Simulation summary

Q: What does rev-vdW-DF2 give for rock salt SrO in Fm-3m (-2.4% [111] uniaxial strain)?
A: The atomic volume is 17.3 Å³ per atom.
Experimentally, unstrained SrO (Fm-3m) has a volume of 17.19 Å³/atom (298 K, diffraction).

Q: What does DFT-r2SCAN give for Pb3S2Se in I4/mmm (at p = 2 GPa)?
A: The atomic volume is 26.7 Å³ per atom.